Computed values

Compound, Space group, Case, Method, Computed lowest direct band-gap energy E_dir [eV], experiment
monoclinic HfO2, P2_1/c, "-2.25% biaxial strain in the (001) plane, other dimensions held", HSE06@PBE, 6.013, "unstrained HfO2 (monoclinic, P21/c): smallest direct gap = 5.61 eV (powder, 300 K, diffuse reflectance)"